Simulation summary

r2SCAN+rVV10 gives Ag2SiP2 [Ibam] a volume of 18.7 Å³ per atom.
r2SCAN predicts that Sn2SiSe4 [Pc] has a volume of 30.9 Å³ per atom.
r2SCAN predicts that Ni2CdIn2 [P-3m1] has a volume of 17.5 Å³ per atom.
r2SCAN+rVV10 predicts that GeF3 [R-3] has a volume of 12.9 Å³ per atom.
r2SCAN+rVV10 gives NaSnBr3 [P31c] a volume of 31.7 Å³ per atom.
vdW-DF-cx gives RbAuS [Cmcm] a volume of 29.1 Å³ per atom. In experiments on it, the volume is 29.63 Å³/atom (diffraction).
r2SCAN predicts that YZn2Al [Fm-3m] has a volume of 18.1 Å³ per atom.
r2SCAN predicts that NaZnP [Pnma] has a volume of 17.5 Å³ per atom.
optB86b-vdW gives strontium oxide [P63/mmc] a volume of 16.8 Å³ per atom. As measured, SrO (Fm-3m) has a volume of 17.19 Å³/atom (298 K, diffraction).
r2SCAN gives Sr3PbO4 [Fmm2] a volume of 17.4 Å³ per atom.
rev-vdW-DF2 gives matlockite-type strontium fluoroiodide a volume of 26.5 Å³ per atom.
PBEsol predicts that Zn2(NH2)F3 [Cm] has a volume of 11.9 Å³ per atom.
r2SCAN+D4 gives Hg2AsBr [Pmma] a volume of 30.8 Å³ per atom.
r2SCAN predicts that LiAu2 [I4/mmm] has a volume of 16.0 Å³ per atom.
r2SCAN gives BaSrCu2 [P63mc] a volume of 33.4 Å³ per atom.
r2SCAN gives HfIr [Cmcm] a volume of 17.8 Å³ per atom.
r2SCAN gives ScAuSi [P63mc] a volume of 17.8 Å³ per atom. As measured, ScAuSi (P-6m2) has a volume of 17.42 Å³/atom (diffraction).
r2SCAN+rVV10 predicts that ZrNiGa [P-62m] has a volume of 15.4 Å³ per atom.
r2SCAN+rVV10 gives CsAgCdSe2 [P21/c] a volume of 28.2 Å³ per atom.
r2SCAN predicts that MgCu2Al [P3m1] has a volume of 14.2 Å³ per atom.
r2SCAN gives LiSnAs [Pca21] a volume of 21.9 Å³ per atom.
r2SCAN+rVV10 gives TlMgVO4 [Pnma] a volume of 13.8 Å³ per atom.
HSE06 predicts that SrCaSn2O6 [Imm2] has a volume of 12.8 Å³ per atom.
r2SCAN+rVV10 gives Bi3TeS2 [P-3m1] a volume of 30.1 Å³ per atom.
r2SCAN gives SrCa2Au5 [Amm2] a volume of 23.8 Å³ per atom.
PBEsol gives Ca2TiGeO6 [R-3] a volume of 10.7 Å³ per atom.
r2SCAN+rVV10 predicts that zirconium nitride iodide [Ama2] has a volume of 25.3 Å³ per atom.
r2SCAN gives Sr4N2IF [R-3m] a volume of 22.8 Å³ per atom.
r2SCAN+rVV10 predicts that NaZnInCl4 [Pnma] has a volume of 25.8 Å³ per atom.
PBE predicts that TiRhZn [P4/mmm] has a volume of 14.8 Å³ per atom.
r2SCAN predicts that LaPdGa2 [Cmcm] has a volume of 20.3 Å³ per atom.
r2SCAN+rVV10 predicts that Ta2O3(SeO4)2 [R-3m] has a volume of 14.2 Å³ per atom.